Calculated properties

Formula, Symmetry, Method, Calculated electronic band gap [eV], expt.
triclinic copper indium aluminum selenide (Cu4In3AlSe8), P1, HSE06, 1.08, "CuIn0.75Al0.25Se2 (alloy, I-42d): band gap 1.25 eV (film, long-wavelength edge of solar-cell quantum efficiency)"